InAl2PAs2(100) surface (space group I-4m2), 6.1 Å slab by PBEsol -> ionization energy 5.14 eV
zinc-blende GaAs (space group F-43m), (110) surface, 22.0 Å film by PET-OMat-S (machine-learned potential) -> surface energy 0.54 J/m2; vs observed: surface energy 0.76 J/m² (single crystal, (110) face, double cantilever beam)
NiCuSe2S2(110) surface (space group P2/m), 11.6 Å slab by SevenNet-l3i5 (machine-learned potential) -> surface energy 0.13 J/m2
Sn2S3Se (space group P3m1) by r²SCANh -> theoretical widest gap near the Fermi level 1.497 eV, theoretical gap between filled and empty levels 1.497 eV
zinc blende ZnTe by MACE-MPA-0+D3(BJ) (machine-learned potential) -> volume 28.6 Å³/atom; vs observed: volume 28.22 Å³/atom (diffraction)
Li2AgSn (space group Fm-3m) by MACE-MPA-0 (machine-learned potential) -> formation energy -0.32 eV/atom
ScAlN2 (space group R-3m), (11-20) surface, 6.1 Å film by PBE -> electron affinity 2.54 eV
ordered ZnS0.5Se0.5 (space group P-4m2), neutral S_{Se} defect, 32-atom host supercell, chemical potentials taken from the elemental phases by MACE-MPA-0 (machine-learned potential) -> formation energy -0.19 eV
GeHf2N4 (space group P21/m) by PBEsol (remark: doubtful) -> formation energy -1.11 eV/atom
ZnSnO3 (space group R32), Ag_{Zn} defect, 12.5% Ag doping by PBE -> net spin moment of the cell 1 μB, largest spin moment on one atom 0.402 μB
SnSi2Ge3 (space group P3m1) by PBEsol -> lattice constant a 4.055 Å, lattice constant c 9.967 Å, density 4.595 g/cm³, mean distance to the nearest neighbour 2.437 Å, shortest distance between two atoms other than H 2.391 Å
hexagonal TiB2, neutral N_{i} defect, supercell size: 24 atoms by RPBE -> density of states within about 0.4 eV of the Fermi level 0.203 states/eV per atom
Nb3CN2(010) surface (space group Amm2), 9.1 Å slab by PET-MAD-S 1.6 (machine-learned potential) -> surface energy 3.01 J/m2
Sr6SiGeO2 (space group Imm2) by r2SCAN -> theoretical widest gap near the Fermi level 0.433 eV, theoretical gap between filled and empty levels 0.433 eV
ordered GaSe0.5S0.5 (space group P3m1), Br_{Se} defect (site 2 of 2), substitution level 1/8 by PBEsol+D3(BJ) (remark: doubtful: the moment doesn't fit the electron count, so bands are partly filled on this k-mesh) -> net spin moment of the cell 0.556 μB, largest spin moment on one atom 0.091 μB
GaAl2Sb3 (space group Imm2) by MACE-MPA-0 (machine-learned potential) -> volume 29.9 Å³/atom